Ga6As5N (P31m, no. 157); PET-MAD-S 1.6 (machine-learned potential); arithmetic mean of the Voigt and Reuss shear moduli: 47.09 GPa; Hill-averaged Young's modulus: 117.0 GPa; highest phonon frequency at q = 0 for the cell used in the calculation: 513.3 cm-1; energy of mixing ΔE_mix (reference states: GaN and GaAs, both in space group P63mc): 101.4 meV atom⁻¹; polycrystalline Poisson's ratio ν (Hill average): 0.243; hardness (Vickers, empirical estimate): 7.111 GPa
ordered Ga0.25Al0.75Sb (R3m, no. 160), (11-20) facet, 4.4 Å thick film; PBEsol; computed E_g (direct): 1.401 eV
Ba2TaZrO6 (P4/mmm, no. 123), neutral oxygen vacancy defect (Vac_O) (next to 2 Zr), 30-site supercell, all Δμ = 0 relative to the elemental phases; PBEsol; formation energy E_f: 6.61 eV
ordered LiBr0.25Cl0.75 (Pm-3m, no. 221); r²SCAN; volume: 17.7 Å³ per atom
Ga5AlP6 (Cm, no. 8), (010) facet, 5.8 Å thick film; PBEsol; CBM depth below vacuum: 5.19 eV
θ-tantalum nitride (P-6m2, no. 187), (11-20) facet, 5.8 Å thick film; PBE; E_surf: 3.11 J m-2
Cd3In (Pm-3m, no. 221); PBEsol; volume: 22.1 Å³ per atom
Sn3SeTe2 (P-3m1, no. 164); PBEsol; volume: 29.4 Å³ per atom
cesium lead chloride (Amm2, no. 38); PET-MAD-S 1.6 (machine-learned potential); ΔH_f: -1.80 eV atom⁻¹
ScTiFe2O6 (R3); r²SCAN (remark: not the ground state; doubtful: it includes the strain energy of another functional's geometry); energy of mixing ΔE_mix (reference states: TiFeO3 and ScFeO3, both in space group R32): -25.71 meV atom⁻¹
Pt3SSe5 (R3); LDA; DOS within ~0.4 eV of E_F: 0.195 states/eV per atom
CdZrNi2In (Cmmm, no. 65); PBEsol; crystal density: 8.715 g/cc; mean nearest-neighbour distance: 2.572 Å; lattice parameter along the a axis: 9.535 Å; lattice constant b: 9.838 Å; c: 3.541 Å; average nearest-neighbor distance around Cd (CN = 6): 2.714 Å
nickel monoaluminide (R-3m, no. 166); PBEsol; DOS within ~0.4 eV of E_F: 0.423 states/eV per atom; direction-averaged ω_p: 7.290 eV; intraband plasma frequency ω_p (E ∥ ab): 7.305 eV; ħω_p,c: 7.261 eV; mean ρ_0 × λ over crystal directions: 7.221 10⁻¹⁶ Ω m²; in-plane ρ_0 × λ (⊥ c): 7.196 10⁻¹⁶ Ω m²
HfPtSe4 (P-3m1, no. 164), lanthanum atom occupying a platinum lattice site (La_Pt), 1-in-4 replacement; r2SCAN+D3(BJ); lattice parameter along the a axis: 3.744 Å; c: 12.27 Å; average distance from the dopant site to its 6 nearest neighbors: 2.907 Å; relative variation of the volume per atom: 6.074 %
lanthanum yttrium oxide (P2/m, no. 10); SevenNet-l3i5 (machine-learned potential); ΔH_f: -3.44 eV atom⁻¹
ScTiN2 (P3m1, no. 156), sulfur atom occupying a nitrogen lattice site (S_N) (site 1 of 6), 5.56% S substitution; PBEsol (remark: doubtful: the k-mesh, or the interpolation on it, may be too coarse); DOS within ~0.4 eV of E_F: 0.277 states/eV per atom
CoAg (R-3m), (10-10) surface, 4.7 Å film; r²SCAN; magnetic moment: 0.97 Bohr magnetons per atom
cesium hexachlorostannate (Fm-3m, no. 225), neutral chlorine vacancy defect (Vac_Cl), supercell of 36 atoms; LDA (remark: doubtful: the moment doesn't fit the electron count, so bands are partly filled on this k-mesh); total magnetic moment per cell: 0.748 Bohr magnetons; highest spin magnetic moment among all atomic sites: 0.212 Bohr magnetons
ordered LiTa0.5Nb0.5S3 (R3, no. 146); AM05; ΔH_f: -1.11 eV atom⁻¹
In2Ga4P3Sb3 (Pmm2, no. 25), zinc atom occupying a gallium lattice site (Zn_Ga) (next to 4 Sb), 1-in-8 replacement; revPBE (remark: doubtful: it includes the strain energy of another functional's geometry); substitution energy: 0.27 eV
ordered Mg0.7Cd0.1Zn0.2S0.6Se0.4 (P1, no. 1); PET-OMat-S (machine-learned potential); arithmetic mean of the Voigt and Reuss shear moduli: 19.70 GPa; Hill-averaged Young's modulus: 52.44 GPa; highest phonon frequency at q = 0 for the cell used in the calculation: 353.0 cm-1; energy of mixing ΔE_mix (reference states: Cd4ZnS3Se2 and Mg4ZnS3Se2, both in space group Imm2): -2.400 meV atom⁻¹; polycrystalline Poisson's ratio ν (Hill average): 0.331; longitudinal sound velocity v_l (polycrystalline): 4.963 km/s
LaCo2Ge2 (I4/mmm), (100) surface, 6.0 Å film; LDA; DOS within ~0.2 eV of E_F: 0.923 states/eV per atom
BaMg4Y (P-6m2); PBEsol; ΔH_f: -0.03 eV atom⁻¹
VGeO4 (Cmmm, no. 65); PBEsol; volume: 9.7 Å³ per atom
LiCaSb (P4/nmm), neutral Ca interstitial, under +1% of biaxial strain in the (001) plane (on the ordered crystal's own axes), 24-atom cell; PBEsol (remark: doubtful: the moment doesn't fit the electron count, so bands are partly filled on this k-mesh); total magnetic moment per cell: 1.333 Bohr magnetons; highest spin magnetic moment among all atomic sites: 0.078 Bohr magnetons
ordered Zr0.5Ti0.5Si (Pmc21, no. 26), (010) facet, 15.4 Å thick film; PBE; workfunction: 3.73 eV
MnCoNi2 (Pmmm); PET-OMat-S (machine-learned potential); arithmetic mean of the Voigt and Reuss shear moduli: 70.59 GPa; Hill-averaged Young's modulus: 184.1 GPa
rock-salt NaCl (Fm-3m); PBEsol; volume: 22.0 Å³ per atom [experiment: volume = 22.43 Å³/atom (diffraction)]
parkerite-type Pd3Bi2Se2; PW91; DOS within ~0.4 eV of E_F: 0.344 states/eV per atom
EuMg2Bi2 (P-3m1, no. 164); PBEsol; ΔH_f: -0.59 eV atom⁻¹
TiNiCu (I4mm, no. 107); LDA; lattice parameter along the a axis: 3.062 Å; c: 7.727 Å
ordered In0.5Ga0.5Se (P-3m1, no. 164), free-standing 2D crystal, 1L nanosheet; LDA (remark: doubtful); ionization energy: 6.26 eV